Simulation summary

KMg2Cd2As3 (R-3m)
functional: PBEsol
compression modulus: 38 GPa

Mg2ZrZn6 (P6/mmm)
functional: PBEsol
near-Fermi-level density of states (DOS, window half-width ≈ 0.2 eV): 0.437 states/eV per atom
polycrystalline shear modulus in the Voigt-Reuss-Hill approximation: 37.81 GPa
VRH-averaged elastic modulus E: 98.07 GPa
second-order elastic constant C11: 157.6 GPa
second-order elastic constant C12: 57.65 GPa
second-order elastic constant C13: 48.99 GPa

V2MoCr (Fm-3m), uniaxial strain ∥ [110]: +1.5%, transverse dimensions constant
functional: r2SCAN
calculated band gap: 0.00 eV

Ga4NAs3 (Pmm2)
functional: r2SCAN
remark: without LO-TO splitting
top zone-centre optical mode: 545 cm⁻¹

HfCoNiSi3 (R3m), +1% biaxial strain in the (0001) plane, other dimensions held
functional: PET-OMAD-S (machine-learned potential)
remark: without LO-TO splitting
top zone-centre optical mode: 338 cm⁻¹

Sc2Co3Al (R-3m)
functional: PBEsol
remark: without LO-TO splitting
top zone-centre optical mode: 448 cm⁻¹

Rh10ZnCd (I4/mmm)
functional: PBEsol
near-Fermi-level density of states (DOS, window half-width ≈ 0.4 eV): 1.221 states/eV per atom
polycrystalline shear modulus in the Voigt-Reuss-Hill approximation: 121.9 GPa
VRH-averaged elastic modulus E: 313.4 GPa
max. Γ phonon freq. (computed cell): 237.5 cm⁻¹
mixing energy relative to Rh5Zn and Rh5Cd in the P4/mmm structure: 9.944 meV/atom
ν (Hill average): 0.286

ordered Zn0.25Hg0.75S (Amm2)
functional: PET-OMAD-S (machine-learned potential)
remark: without LO-TO splitting
top zone-centre optical mode: 309 cm⁻¹

ZrTiSe2S4 (Pm)
functional: rVV10
atomic volume: 21.3 Å³ per atom

ordered In0.75Al0.25As0.5Sb0.5 (Pmm2), +1% uniaxial deformation along [010]
functional: PET-OMAD-S (machine-learned potential)
frequency of the lowest Γ-point optical mode (negative values denote imaginary frequencies): 35.41 cm⁻¹

ordered Cd0.5Zn0.5Te (Pmc21), [100]–[001] shear strain: +3%
functional: HSE06
calculated smallest valence-to-conduction band gap at the same k-point: 1.788 eV

V2PdAsS4 (P-3m1)
functional: PET-MAD-S 1.6 (machine-learned potential)
formation energy: -0.77 eV atom⁻¹

CaSnSeO6 (P312)
functional: PBEsol
atomic volume: 12.7 Å³ per atom

Lu2In (P63/mmc)
functional: PBEsol
volumetric mass density: 10.23 g/cm³
average distance from each atom to its closest neighbor: 3.076 angstrom
a: 5.190 angstrom
c-axis length: 6.468 angstrom
average distance from the Lu site to the atoms in its nearest-neighbour shell: 3.329 angstrom
experimental value: a = 5.239, c = 6.569 Å (powder)

ordered WIn0.5Ga0.5O4 (Imm2)
functional: SevenNet-l3i5 (machine-learned potential)
frequency of the lowest Γ-point optical mode (negative values denote imaginary frequencies): 90.39 cm⁻¹

GeMoO4 (I41md)
functional: PBEsol
second-order elastic constant C13: 151.5 GPa
second-order elastic constant C33: 518.2 GPa
second-order elastic constant C44: 117.5 GPa
max. Γ phonon freq. (computed cell): 707.8 cm⁻¹
maximum spin magnetic moment on a single atom: 0.955 μ_B
ν (Hill average): 0.289

SrMgO2 (P4/nmm)
functional: r2SCAN
formation energy: -2.87 eV atom⁻¹

Ga2Al2N3Sb (P3m1), external pressure of 5 GPa
functional: r2SCAN-L
atomic volume: 14.1 Å³ per atom

AgInSn (I4mm)
functional: LDA
remark: doubtful
near-Fermi-level density of states (DOS, window half-width ≈ 0.2 eV): 0.471 states/eV per atom
average Fermi velocity: 10.20 10⁵ m/s

La2Mn2O3Te2 (I4/mmm), (100) plane strained biaxially by -1.6%
functional: PBEsol+DMFT
maximum long-time d-shell magnetic moment in the paramagnetic phase: 4.768 μ_B
instantaneous d-shell moment (maximum over sites): 4.793 μ_B

LiCu2BiS4 (I-42m), (001) plane strained biaxially by -1.5%
functional: PBEsol
frequency of the lowest Γ-point optical mode (negative values denote imaginary frequencies): 66.77 cm⁻¹

LaAg2Al3 (P6/mmm)
functional: LDA
near-Fermi-level density of states (DOS, window half-width ≈ 0.2 eV): 0.292 states/eV per atom

MgP (P-62m)
functional: PBEsol
atomic volume: 18.5 Å³ per atom

ordered Ba0.5Ca0.5HgAl (P-3m1)
functional: SevenNet-l3i5 (machine-learned potential)
second-order elastic constant C44: 11.81 GPa
ν (Hill average): 0.333
longitudinal sound speed in the polycrystalline material: 3.034 km s⁻¹
vt (polycrystal): 1.517 km s⁻¹
θD from elastic constants: 166.5 K

L12-ordered CrPt3, (001) plane strained biaxially by -1.5%
functional: PBEsol
remark: doubtful
average Fermi velocity: 3.007 10⁵ m/s

Ga8As5Sb3 (R3m)
functional: optB88-vdW
remark: doubtful: it includes the strain energy of another functional's geometry
formation energy: -0.22 eV atom⁻¹

SrPt3Ga4 (P4/mmm)
functional: N12
near-Fermi-level density of states (DOS, window half-width ≈ 0.2 eV): 0.443 states/eV per atom

AuAg2In (P4/mmm)
functional: r2SCAN
atomic volume: 18.4 Å³ per atom

ordered In0.6Ga0.4P0.6As0.4 (R3m)
functional: PBEsol
volumetric mass density: 4.965 g/cm³
average distance from each atom to its closest neighbor: 2.467 angstrom
a: 4.086 angstrom
c-axis length: 50.42 angstrom
mean bond length between the As site and its 4 nearest neighbours: 2.580 angstrom

Be5SSe4 (R3m)
functional: r2SCAN-L
formation energy: -0.93 eV atom⁻¹

Pb4O2F2IBr (Cmm2)
functional: HSEsol
longitudinal sound speed in the polycrystalline material: 2.752 km s⁻¹
vt (polycrystal): 1.498 km s⁻¹
θD from elastic constants: 176.9 K

ordered Mg0.5Zn0.5BeS2 (P-42m), (001) plane strained biaxially by -1%
functional: SOGGA
atomic volume: 17.0 Å³ per atom